DFT results

VSn in P6/mmm
functional: DFT-PBEsol
formation enthalpy: -0.1 eV atom⁻¹

B3Al4P3As4 in R3m, rhombohedral
functional: DFT-PBEsol
hole eff. mass (directional harmonic avg.): 0.298 m0
VRH shear modulus G: 56.74 GPa
Young's modulus E in the Hill approximation: 141.6 GPa
c11: 166.1 GPa
c12: 47.11 GPa

Ca3Pd2 in Immm
functional: MS0
formation enthalpy: -0.5 eV atom⁻¹

ordered Rb0.5Cs0.5ZnAs in P-3m1, trigonal
functional: DFT-PBEsol
cell volume per atom: 29 Å3/atom

NbRh2Zn in P4/mmm, tetragonal
functional: hybrid DFT (HSE06)
remark: without LO-TO splitting
ω_max(Γ): 221 cm⁻¹

MgCuVO4 in Cmcm, orthorhombic
functional: r2SCAN+D3(BJ)-ATM
⟨ε_∞⟩: 5.453
n_∞ (orientational average): 2.335

RbIn2ClBr2 in I4/mmm, on the lattice of KIn2ClBr2
functional: GW (G0W0 from r2SCAN)
calculated lowest direct bandgap: 2.921 eV

SrBiAgSe3 in Cmcm, orthorhombic
functional: DFT (r2SCAN)
formation enthalpy: -1.0 eV atom⁻¹

Cu2ZnSiS2Se2 in Fmm2, orthorhombic, at 4 gigapascals
functional: TASK
calculated lowest direct bandgap: 2.084 eV

ordered InAs0.25P0.75 in Pm-3m, cubic, [110] axis strained uniaxially by +1%
functional: DFT (r2SCAN)
lowest ω_opt(Γ) (< 0 if imaginary): 45.35 cm⁻¹

B7P2Bi3Sb2 in R3m, rhombohedral, at 2.5 gigapascals
functional: DFT-PBEsol
cell volume per atom: 17 Å3/atom

InGa2P2As in I-4m2, +3.6% biaxial strain in the (001) plane, other dimensions held
functional: hybrid DFT (HSE06)
calculated lowest direct bandgap: 1.064 eV

ordered TiPtNiIn0.5Al0.5 in P-4m2, tetragonal, [001] axis strained uniaxially by -1%
functional: DFT-PBEsol
lowest ω_opt(Γ) (< 0 if imaginary): 56.70 cm⁻¹

GaAl2P3 in P3m1, trigonal, at 0.5 gigapascals
functional: DFT (r2SCAN)
calculated bandgap energy: 1.9 eV

Zn3Se2Te in Imm2, orthorhombic, +3% equibiaxial strain in (001)
functional: AM05
calculated bandgap energy: 1.0 eV

Pb2SBr2 in R-3m
functional: r2SCAN+rVV10
conduction-band effective mass: 0.31 m0

PbHfO3 in R3m
functional: LAK
calculated lowest direct bandgap: 3.676 eV
expt.: PbHfO3 (perovskite, Pbam): band gap 3.4 eV (optical measurement)

Cd2Mg3S2Te3 in R3m
functional: r2SCAN+rVV10
hole eff. mass (directional harmonic avg.): 0.381 m0

ZB InP, biaxially strained by +2% in the (110) plane, cell otherwise fixed
functional: r2SCAN0
calculated bandgap energy: 2.1 eV
expt.: unstrained InP (zincblende, F-43m): band gap 1.34 eV (300 K, direct)

LiCu3 in R-3m, rhombohedral
functional: hybrid DFT (HSE06)
calculated bandgap energy: 0.0 eV

K2AuH5 in I4mm, tetragonal
functional: RPA@r2SCAN
formation enthalpy: -0.1 eV atom⁻¹

ordered Ga0.25Al0.75P0.75Sb0.25 in Amm2, orthorhombic
functional: MACE-MPA-0 (machine-learned potential)
formation enthalpy: -0.4 eV atom⁻¹

Zr2AgAl in P4/mmm, tetragonal, [110] axis strained by +1.5%, remaining dimensions unchanged
functional: PET-OMAD-S (machine-learned potential)
lowest ω_opt(Γ) (< 0 if imaginary): 99.90 cm⁻¹

Y3Co2Ga in P4/mmm, tetragonal, biaxially strained by -2.25% in the (001) plane, cell otherwise fixed
functional: LDA (VWN)
mean density of states in a window of roughly ±0.2 eV centred on E_F: 0.667 states/eV per atom
spin polarisation near the Fermi level: 2.66 %
maximum spin magnetic moment on a single atom: 0.500 μB